First-principles data

Ga<sub>7</sub>NP<sub>2</sub>As<sub>4</sub> in No. 1 by hybrid DFT (HSE06) => computed largest gap near E<sub>F</sub> 0.921 eV, computed E<sub>gap</sub> (HOMO-LUMO) 0.921 eV
Ba<sub>5</sub>B<sub>4</sub>O<sub>10</sub>F<sub>2</sub> in No. 15, beryllium at the boron position (Be<sub>B</sub>) (site 2 of 2), 1 in 8 by hybrid DFT (HSE06) => computed largest gap near E<sub>F</sub> 3.369 eV, computed E<sub>gap</sub> (HOMO-LUMO) 2.916 eV, total spin magnetic moment of the cell 1 μ_B, largest atomic spin magnetic moment 0.439 μ_B
yttrium tantalum oxide (Y<sub>3</sub>TaO<sub>7</sub>) in No. 2, sulfur at the oxygen position (S<sub>O</sub>) (site 4 of 7), 1 in 28 by DD-RSH-CAM => computed largest gap near E<sub>F</sub> 5.489 eV, computed E<sub>gap</sub> (HOMO-LUMO) 5.489 eV
alpha-PbO in P4/nmm, Y substituting for Pb, 1 in 16 by hybrid DFT (HSE06) => computed largest gap near E<sub>F</sub> 1.771 eV, computed E<sub>gap</sub> (HOMO-LUMO) 0.022 eV, total spin magnetic moment of the cell 0.999 μ_B, largest atomic spin magnetic moment 0.173 μ_B; vs observed: undoped PbO (tetragonal alpha-PbO, P4/nmm): band gap 1.9 eV (optical measurement)
MgCd<sub>2</sub>SeTe<sub>2</sub> in No. 5, neutral interstitial lithium atom (Li<sub>i</sub>), 24-atom cell by WC => computed largest gap near E<sub>F</sub> 0.371 eV, computed E<sub>gap</sub> (HOMO-LUMO) 0.000 eV
Ti<sub>3</sub>GeO<sub>8</sub> in No. 3, neutral oxygen vacancy (V<sub>O</sub>) (site 2 of 4), 24-atom cell by HSEsol => computed largest gap near E<sub>F</sub> 2.447 eV, computed E<sub>gap</sub> (HOMO-LUMO) 2.447 eV
Ge<sub>2</sub>Si<sub>9</sub>C in No. 8 by hybrid DFT (HSE06) => computed largest gap near E<sub>F</sub> 0.958 eV, computed E<sub>gap</sub> (HOMO-LUMO) 0.958 eV
ordered Mg<sub>0.1</sub>Cd<sub>0.1</sub>Zn<sub>0.8</sub>Te in No. 1, neutral tellurium vacancy (V<sub>Te</sub>) (site 9 of 10), 40-atom cell by TM => computed largest gap near E<sub>F</sub> 1.376 eV, computed E<sub>gap</sub> (HOMO-LUMO) 1.376 eV